First-principles data

Q: What does hybrid DFT (HSE06) give for ZnHgSTe (P3m1)?
A: The theoretical band gap E$_g$ is 0.50 eV.

Q: What does MACE-MPA-0 (machine-learned potential) give for KLaTa$_2$O$_6$ (P4/mmm, No. 123)?
A: The shear modulus (VRH average) is 66.77 GPa, the Young's modulus (Voigt–Reuss–Hill average) is 179.4 GPa, the elastic stiffness c11 is 345.5 GPa, the elastic stiffness c12 is 107.6 GPa, the elastic stiffness c13 is 112.5 GPa and the elastic stiffness c33 is 365.7 GPa.

Task: estimate the optB88-vdW result for Ca$_3$La$_3$Sn$_2$ (Pmmm, No. 47).
Answer: frequency of the lowest Γ-point optical mode (negative values denote imaginary frequencies) 48.96 cm-1

Task: estimate the DFT (r2SCAN) result for B$_6$N$_5$As (Cm, No. 8) (pressure: 8 GPa).
Answer: volume per atom 6.9 Å^3/atom

Q: What does PBEsol+D3(BJ) give for MgZn$_2$S$_3$ (Cc, No. 9) (remark: doubtful: it includes the strain energy of another functional's geometry)?
A: The E − E(Imm2 ordering) is -0.414 meV/atom.

In the lab, SiO2 (P41212) at ambient pressure shows a highest zone-centre phonon of 1196 cm⁻¹ (powder, infrared spectroscopy).
Task: estimate the Vashishta (force field) result for alpha-cristobalite SiO$_2$ (P4$_1$2$_1$2, No. 92) (pressure: 3 GPa) (remark: without LO-TO splitting).
Answer: highest-frequency Γ mode without LO–TO splitting 637 cm-1

Q: What does DFT-PBEsol give for Li$_5$NCl$_2$ (R$\bar{3}$m, No. 166) (under uniaxial strain of +1.5% in the [1$\bar{1}$00] direction, other dimensions fixed) (remark: without LO-TO splitting)?
A: The highest-frequency Γ mode without LO–TO splitting is 653 cm-1.

Q: What does revTPSS give for MgCdC$_{12}$ (P6/mmm, No. 191) (remark: doubtful)?
A: The density of electronic states g(E) within roughly 0.4 eV on either side of the Fermi level is 0.137 states/eV per atom.

Q: What does PET-OMat-S (machine-learned potential) give for TiCrC2 (R-3m) (-2.4% uniaxial strain along [0001])?
A: The frequency of the lowest Γ-point optical mode (negative values denote imaginary frequencies) is 153.1 cm-1.

Q: What does DFT-PBEsol give for LiHfZr2 (Pmm2) (at 6 GPa)?
A: The volume per atom is 19.4 Å^3/atom.

Task: estimate the DFT-PBEsol result for a 2D form of SnI$_2$.
Answer: average in-plane Young's modulus of the sheet 15.06 N/m

Task: estimate the RPBE result for Mg2TiSiO6 (R3).
Answer: directional harmonic mean hole mass ⟨1/m$_h$*⟩⁻¹ 1.689 m_e

Q: What does DFT (r2SCAN) give for Ba2ZrTiO6 (Fm-3m) (+1.6% biaxial strain in the (110) plane)?
A: The volume per atom is 14.0 Å^3/atom.

Q: What does DFT (r2SCAN) give for TiSiO4 (P2) (remark: doubtful)?
A: The directional harmonic mean hole mass ⟨1/m$_h$*⟩⁻¹ is 2.247 m_e.

Q: What does GFN1-xTB (tight binding) give for InAl$_3$As$_4$ (P$\bar{4}$3m, No. 215) (uniaxially strained by +1.5% along [001])?
A: The volume per atom is 22.7 Å^3/atom.

Task: estimate the DFT-PBEsol result for Ga$_3$N$_2$As (P3m1, No. 156).
Answer: density of electronic states g(E) within roughly 0.2 eV on either side of the Fermi level 0.132 states/eV per atom

Q: What does DFT (LDA) give for Nb$_4$AlC$_3$ MAX phase (shear strain of +2.4% between the [1$\bar{1}$00] and [11$\bar{2}$0] directions)?
A: The density of electronic states g(E) within roughly 0.4 eV on either side of the Fermi level is 0.291 states/eV per atom.

Task: estimate the SCAN result for alpha-MgSO$_4$ (under uniaxial strain of -2.25% in the [010] direction, other dimensions fixed).
Answer: CBM effective mass 0.49 m_e

Q: What does hybrid DFT (HSE06) give for Cs$_2$LiAlI$_6$ (P4/mmm, No. 123)?
A: The theoretical band gap E$_g$ is 0.84 eV.

Task: estimate the PET-OMat-S (machine-learned potential) result for SnSi$_3$C$_4$ (P3m1, No. 156).
Answer: volume per atom 11.9 Å^3/atom

Measurements on unstrained MgSiO3 (R-3) find a highest zone-centre phonon of 802 cm⁻¹ (powder, 293 K, Raman spectroscopy).
Task: estimate the MACE-MPA-0 (machine-learned potential) result for akimotoite (MgSiO$_3$) (R$\bar{3}$, No. 148) ((0001) biaxial strain, ε$_∥$ = +3%, ε$_⊥$ = 0) (remark: without LO-TO splitting).
Answer: highest-frequency Γ mode without LO–TO splitting 712 cm-1

Task: estimate the rSCAN result for Ge$_4$SSe$_2$Te (Pm, No. 6) (uniaxially strained by +2.4% along [100]) (remark: doubtful: the k-points may have missed a band edge, or a crossing of bands).
Answer: theoretical band gap E$_g$ 0.87 eV

Q: What does DFT-PBEsol give for CdIn$_2$Se$_4$ (Aem2, No. 39)?
A: The E − E(I$\bar{4}$ ordering) is 11.05 meV/atom.

Task: estimate the DFT (LDA) result for Cu3Au-type ScPt$_3$.
Answer: density of electronic states g(E) within roughly 0.2 eV on either side of the Fermi level 0.662 states/eV per atom and mean magnitude of the group velocity on the Fermi surface 3.997 10⁵ m/s